crystal, space group, case, method, result, measured
bcc Cd, -, -, PW91, volume 23.2 Å³/atom, Cd (P63/mmc): volume 21.59 Å³/atom (diffraction)
Zr2GeSiO8, I-4, +3% biaxial strain in the (110) plane, PBE, "energy relative to the unstrained cell 18.48 meV/atom; mean in-plane stress, positive in tension 9.383 GPa", -
TiVMnFe, P4mm, at 2.5 GPa, PBEsol, mean Fermi velocity 3.545 10⁵ m/s, -
SrPbRu2O6, Fm-3m, -, PBE, energy of formation -1.33 eV/atom, -